DFT results

Compound; Symmetry; Case; Theory; Remark; Result; experiment
WMoPt3Al7 intermetallic; P312; -; r²SCAN; doubtful: it includes the strain energy of another functional's geometry; formation energy -0.42 eV/atom; -
indium aluminum phosphide In3AlP4; I-42m; fixed In3AlSe4 cell; PBEsol; -; density of states within about 0.2 eV of the Fermi level 0.911 states/eV per atom; -
CdZn5O6; R3; -; PBEsol; -; formation energy -1.40 eV/atom; -
Ti3SiC4; P-43m; -; PBEsol; -; formation energy -0.05 eV/atom; -
TaN (tantalum nitride); P-62m; (0001) in-plane biaxial strain of -3%; PBEsol; -; "energy relative to the unstrained cell 46.95 meV/atom; mean in-plane stress, positive in tension -22.61 GPa"; -
GeO2 (germanium dioxide); Cc; -; PBE; -; volume 16.9 Å³/atom; GeO2 (P42/mnm): volume = 9.26 Å³/atom (diffraction)
Al2GaN2P; P21; +2% [100] uniaxial strain; PET-OMAD-S (machine-learned potential); -; "energy relative to the unstrained cell 3.487 meV/atom; uniaxial stress, positive in tension 4.290 GPa"; -
LaFeO3 (lanthanum ferrite); R-3c; spin polarisation off; PBEsol; doubtful; energy relative to the ferromagnetic start 411.2 meV per Fe atom; -